Calculated properties

ωB97M-V//r2SCAN+rVV10 predicts that the etch step (*O)2Si(OH)2 + HCl(g) → (*O)2SiCl(OH) + H2O(g) (HCl replacing OH) on amorphous SiO2 with 4.1 OH per nm² (at a site where one Si atom starts bonded to O at 1.60, O at 1.63, O at 1.64, O at 1.64 Å, 1.45 nm² cell) (remark: r2SCAN+rVV10 missed its lab check on barriers; one patch of a glass that a learned potential made; one site of one small amorphous model; the surface is metastable, as it has a lower form) has a barrier height measured from the adsorbed state of 0.79 eV, a TS energy relative to separated reactants of 0.50 eV and a reverse reaction barrier with the products still adsorbed of 0.32 eV.

HSE06 ΔSCF predicts that an In atom (bonded to 4 O at 2.06 to 2.16 Å; 0.9 Å into the amorphous HfO2 from the interface) in a stack of amorphous HfO2 on amorphous In2O3 (remark: atoms' shifts narrowly missed their lab check; one small model of the interface; includes this model's interface dipole) has an EB − ⟨EB⟩ for In 3d (average taken inside the amorphous In₂O₃) of 0.28 eV.

HSE06 on r2SCAN geometries predicts that slip by 1/3[112̄0] on the (0001) plane in gallium oxide Ga₂O₃ (R3̄c) (cut between adjacent atomic planes with a spacing of 0.59 Å) (remark: not checked against measurements) has an unstable stacking fault energy γ_usf with relaxation only normal to the slip plane of 2439 mJ/m².

ωB97M-V//ωB97X-D3(BJ) predicts that the gas-phase dissociative electron attachment e⁻ + PCl2(SH) → PCl(SH) + Cl⁻ (remark: not checked against measurements) has a minimum energy thermochemically required for the reaction at 0 K of -0.29 eV.

r2SCAN+rVV10 predicts that the etch step (*N)2(*NH)SiF + H2O(g) → (*N)2SiF(OH)···*NH2 (H2O adding across the Si-N back bond (to *NH); biaxially strained by -2%) on β-Si₃N₄(0001) slab capped with 6.0 NH₂/nm² and 6.0 NH/nm² (in-plane cell area of 1.44 nm²) has an E_HOMO − E_vac of the slab before reaction of -4.36 eV, a position of the slab's lowest empty level prior to reaction, with the vacuum level set to zero of -0.57 eV and a μ⊥(TS) − μ⊥(initial surface) per cell, positive toward the vacuum of -0.05 e Å.

rev-vdW-DF2 gives the dissociation of adsorbed CH₃OH into adsorbed CH₃ and OH on the Si-terminated NbSi₂(101̄2) surface (remark: this method missed its lab check; a structure isn't fully relaxed; a lower path, on which other bonds change too, may exist) an Ea from the adsorbed reactant of 0.91 eV and an ETS relative to the gas-phase reactant of 0.30 eV.

transition-state theory on rev-vdW-DF2//r2SCAN+rVV10 predicts that the reaction Ru(tmm)(CO)3 → Ru(tmm)(CO)2* + CO* (Ru(tmm)(CO)3 = tricarbonyl(trimethylenemethane)ruthenium) at a full inhibitor layer of acetic acid (bound by AcOH → C2H3O* + O* + ½ H2; 3.9 per nm²), less one molecule per cell, on clean (110) surface of molybdenum (cell footprint 1.54 nm², gas pressure set to 10 Pa) (remark: not checked against measurements; from a constrained structure, not a true saddle; the inhibitors move aside, over an unknown barrier; the top may be a constrained point on the way into the layer; with estimated vibrations) has a log10 k_fwd (k_fwd in s⁻¹, adsorbed reactant) at 250 °C of -0.9.

ωB97M-V/SMD//B3LYP-D4 with no outer waters gives the [Au(NH₃)₃(OH)]²⁺ complex in water (S = 0 state in square-planar geometry) a lowest Wiberg bond order from Au to ammonia of 0.39, a highest Wiberg bond order from Au to ammonia of 0.43 and a gold–hydroxo Wiberg bond order (WBO) of 0.50.

GGA-PBEsol predicts that CaRhIn intermetallic (Pnma) (relaxed using the r2SCAN functional, b the shortest axis and c the longest) has a ballistic conductance per unit area across the (001) plane of 0.466 ×10¹⁵ S/m², a ballistic conductance per unit area across the (100) plane of 0.441 ×10¹⁵ S/m², a ballistic conductance per unit area across the (010) plane of 0.505 ×10¹⁵ S/m², a ballistic conductance per unit area across the (110) plane of 0.527 ×10¹⁵ S/m², a ballistic conductance per unit area across the (101) plane of 0.442 ×10¹⁵ S/m² and a ballistic conductance per unit area across the (011) plane of 0.519 ×10¹⁵ S/m².

r²SCAN predicts that an In atom (bonded to 6 O at 2.10 to 2.44 Å) in amorphous 2:1:3 indium-gallium-zinc oxide (defect-free, melt-quenched sample 1) (remark: such values missed their lab check, which had only other elements; a learned potential made the glass) has a quadrupole coupling constant C_Q of ¹¹⁵In of 357 MHz and an electric-field-gradient (EFG) asymmetry η of 0.25.

HSE predicts that Tc on Si's site in zinc-blende SiGe (F-43m) (an ordered alloy, net spin 1 μB at charge 0 and 0 μB at charge -1) (remark: such values missed their lab check) has a structural relaxation energy of the q = 0 state from the atomic positions of the q = -1 state of 0.06 eV, a S (q = 0, from the q = -1 geometry) of 2.2, an effective phonon energy at charge 0, 0/-1 configuration coordinate of 25 meV, a structural relaxation energy of the q = -1 state from the atomic positions of the q = 0 state of 0.06 eV, a S (q = -1, from the q = 0 geometry) of 2.2 and an effective phonon energy at charge -1, 0/-1 configuration coordinate of 26 meV.

ωB97M(2)//PBE0-D3(BJ) predicts that the gas-phase reaction SiH3(NSi2H6) → SiH2 + disilazane (NSi2H6: disilylamido) (remark: not checked against measurements) has an enthalpy of reaction at 298 K of 285.5 kJ mol⁻¹.

B3LYP-D4/C-PCM gives the aqueous cleavage of the Si-O bond of Si(CH2NH2)(OH)2-OSiH3 (a cluster model of a low-k film or a silane's monolayer) by OH⁻ (1 M etchant, 3 more waters treated explicitly, associative channel) (remark: this method missed its lab check) an increase in Gibbs energy at 25 °C across the pair of points setting the barrier in ωB97M-V of 72.5 kJ mol⁻¹.

PBE0-D3(BJ)/SMD//B3LYP-D4 gives the reaction of Si(NH₂)₂F-NH₂ (SiN cluster model) with liquid water to break the Si-N bond (microsolvated by 3 additional waters, in pure water, associative channel, not the lowest located) (remark: this method missed its lab check; ωB97M-V's Si-N barriers are far below those from measured etch rates) a Δ‡G at 25 °C (greatest increase from the reactants or any preceding local minimum) of 54.9 kJ mol⁻¹.

ωB97M-V/C-PCM//B3LYP-D4 predicts that the aqueous cleavage of the Si-O bond of Si(CH3)3-OH (a cluster model of a low-k organosilicate) by F⁻ (3 further explicit waters, etchant at 1 mol/L, associative path) (remark: this method missed its lab check) has a relative Gibbs energy of the pre-reactive complex (25 °C, separated reactants as zero) of 27.4 kJ mol⁻¹, a G(TS1) − G(separated reactants) for Si–F formation at 25 °C of 86.7 kJ mol⁻¹, a relative Gibbs energy of the intermediate adduct (25 °C, separated reactants taken as zero) of 68.9 kJ mol⁻¹, a Gibbs free energy of TS2 (Si–O bond cleavage) relative to the separated reactants at 25 °C of 94.9 kJ mol⁻¹ and a Gibbs free energy of the product complex relative to the separated reactants at 25 °C of 79.7 kJ mol⁻¹.

r²SCAN gives Fe(Al) in α-Al₂O₃ (minimum-energy configuration at every charge state) (remark: the supercell may bias an open shell's anisotropy; not checked against measurements) a dE_f/dε for biaxial strain in the (001) plane, tension positive, q = 0 of -116 meV/% and a dE_f/dε (uniaxial stress ∥ [100], tensile ε > 0, q = 0) of -41 meV/%.

HSE06 (relaxed in HSE06) predicts that Cl on O's site in amorphous In-Ga-Zn oxide (In:Ga:Zn = 10:1:1) (at an O site originally bonded to Ga at 1.84 Å, In at 2.04 Å, In at 2.14 Å) (remark: a learned potential made the glass; not checked against measurements; one site in one model; includes a lasting rearrangement of the glass) has an incorporation energy of ½Cl₂ into the O vacancy (initial charge 0, final charge +1, Fermi energy at the CBM, negative if exothermic) of -1.62 eV and an incorporation energy of ½Cl₂ into the O vacancy (initial charge +2, final charge +1, Fermi energy at the CBM, negative if exothermic) of -1.55 eV.

scalar-relativistic r2SCAN predicts that an isolated pair of neutral Mg and Cu atoms (lowest electronic state found, spin-unrestricted) has a ⟨S²⟩ at 1 Å of 0.98, a ⟨S²⟩ at 1.1 Å of 0.77, a ⟨S²⟩ at 1.2 Å of 0.77, a ⟨S²⟩ at 1.3 Å of 0.77, a ⟨S²⟩ at 1.4 Å of 0.77 and a ⟨S²⟩ at 1.5 Å of 0.77.

LAK with a full core hole on r2SCAN geometries predicts that an O atom (neighbours Zn at 1.98 Å (which has 4 O), In at 2.13 Å (6 O), In at 2.19 Å (6 O), In at 2.23 Å (5 O)) in amorphous In-Ga-Zn oxide (In:Ga:Zn = 3:1:2) (defect-free, quenched sample 2, 1 eV broadening, energy scale calibrated to ZnO's measured peak) (remark: such values missed their lab check; a learned potential made the glass) has an O K-edge absorption threshold (taken at a cross-section of 0.25 Mb) of 532.13 eV, an E_centroid (O K-edge XAS, 528–548 eV) of 538.20 eV, an O K-edge XAS peak position (1st of 4 peaks) of 533.7 eV, a photon energy of O K-edge absorption peak 2 of 4 of 535.3 eV, an O K-edge XAS peak energy E_peak (3rd of 4) of 536.9 eV and an O K-edge XAS peak position (4th of 4 peaks) of 539.1 eV.

HSE06-D3(BJ)//r2SCAN+rVV10 predicts that bis(ethylcyclopentadienyl)ruthenium adsorbed on a full inhibitor layer of aniline (bound by aniline + OH* → C6H6N* + H2O; 3.9 per nm²) on amorphous Ta2O5 with 4.7 OH per nm² (1.27 nm² cell) (remark: not checked against measurements; one patch of a glass that a learned potential made; the slab has a lower form) has an E_ads of the molecule (negative = bound) of -0.80 eV.

LAK on r2SCAN geometries gives an O atom (bonded to 2 Ga and 1 Zn; 2.52 Å from the defect) at interstitial H (charge -1; as a hydroxyl; nearest metals Ga at 2.3 Å, Zn at 2.3 Å, In at 2.6 Å, Ga at 2.8 Å and Ga at 3.0 Å) in amorphous 1:2:1 indium-gallium-zinc oxide (remark: such values missed their lab check; a learned potential made the glass; it may ionize in a larger cell; metals trap two of the electrons, and in HSE06 such forms are almost never as stable as charge +1) a ¹⁷O QCC (C_Q) of 5.32 MHz.

LC-ωPBE-D3(BJ)/SMD//B3LYP-D4 gives the aqueous-phase HF attack that cleaves the Zr–O bond of the Zr-silicate model cluster Zr(OH)₃-OSi(OH)₃ (3 added explicit waters, c(etchant) = 1 mol/L, via initial addition of the new group to the metal) (remark: this method missed its lab check; the change with temperature is unreliable; the metal has fewer neighbors than in many solids, so may react far more easily than its film; the metal may hold too few waters; ωB97M-V's barriers on metals are below measured ones; forms with a further bridge, which can be much lower, were left out) a log10 k (Eyring, per bond, k in s⁻¹, 80 °C, 1 M etchant) of 4.7.

r²SCAN gives an O atom (bonded to 1 Ga and 3 Zn; 3.19 Å from the defect) at an O vacancy holding one H (charge -1; as H on metal; the missing O was bonded to 3 In and 1 Zn; nearest metals Zn at 1.6 Å, In at 1.9 Å, In at 2.4 Å, In at 2.4 Å and Ga at 3.5 Å) in amorphous InGaZnO4 (remark: not checked against measurements; a learned potential made the glass; metals trap two of the electrons, and in HSE06 such forms are almost never as stable as charge +1; without the cell's charged background, about 0.2 eV higher per unit of positive charge; with the core hole its sign may differ) an O 1s XPS binding energy shift (initial-state approximation) referenced to the mean of all O sites in the defect-free film of 0.63 eV and an initial-state oxygen 1s core-electron binding energy minus that of the same atom without the defect of -0.37 eV.

ωB97M-V//ωB97X-D3(BJ) gives the gas-phase ion-pair formation e⁻ + Ti(NMe2)(OH)2 → Ti(NMe2)(OH)⁺ + OH⁻ + e⁻ (remark: not checked against measurements) a minimum energy thermochemically required for the reaction at 0 K of 9.69 eV.

Experimentally, CSi (F-43m) has a formation enthalpy of -73.19 kJ/mol (298.15 K). optB88-vdW//rev-vdW-DF2 gives 3C-CSi (remark: not checked against measurements) a ΔEf of -0.2 eV per atom.

r²SCAN gives diffusion of the Si self-interstitial along the Σ11 (113)[1-10] symmetric tilt grain boundary in fluorite CoSi2 (remark: not checked against measurements; may depend on the cell's width; the defect's lowest form includes an antisite, and might come apart) a migration barrier along the easiest direction, referenced to bulk of -1.67 eV and a migration barrier in the easiest direction minus the bulk's, plus the segregation energy of -1.79 eV.

r2SCAN with spin–orbit coupling + Boltzmann transport with a constant relaxation time predicts that SrNi2Sb2 (I4/mmm) (r2SCAN structure) (remark: the same calculation in r2SCAN missed its lab check on Hall coefficients for a constant mean free path) has an ordinary low-field Hall coefficient RH for B ∥ a at 295 K (negative for electrons) of 2.58 ×10⁻¹⁰ m³/C, an initial slope dρ_H/dB of the ordinary Hall resistivity at 295 K for B ∥ c (negative if electron-like) of -0.581 ×10⁻¹⁰ m³/C and a directionally averaged low-field Hall coefficient R0 at T = 295 K of 1.52 ×10⁻¹⁰ m³/C.

LAK predicts that the niobium rhodium silicide NbRhSi (Pnma) (relaxed using the r2SCAN functional, b the shortest axis and c the longest) has an average carrier speed at the Fermi level of 3.22 ×10⁵ m/s.

GGA-PBEsol predicts that Ir-site Cr impurity at the edge dislocation (b = 1/2⟨110⟩) in Ir (Fm3̄m) (slip vector 1/2⟨110⟩ on (111), line sense along ⟨112⟩, one defect per 9.4 Å of dislocation length) (remark: the same calculation in r2SCAN missed its lab check in other metals) has a binding energy to the dislocation (positive = attractive) of 0.29 eV.

RPBE//rev-vdW-DF2 gives CN* -> C* + N* on Si-terminated Mo₃Si(110) (remark: the barrier may be too low, as DFT didn't follow the whole path) an Ea from the adsorbed reactant of 1.33 eV.

r2SCAN+rVV10 predicts that Cu(As) in α-As₂Se₃ (Wyckoff position 4e, coordinated by 3 Se at 2.43 Å on average) (remark: the spin is unsure) has an unpaired electron number in the q = +2 state of 0.0, an unpaired electron number in the q = 0 state of 0.0, an unpaired electron number in the q = -1 state of 1 and an unpaired electron number in the q = -2 state of 0.0.

r2SCAN+rVV10 gives wurtzite GaN with Mg on 16.7% of the cation sites and Hf on 16.7% of the cation sites (stress-free, one quasi-random Ga32Mg8Hf8N48 cell) (remark: not checked against measurements) an a lattice parameter of 3.278 angstrom and a lattice constant c of 5.208 angstrom.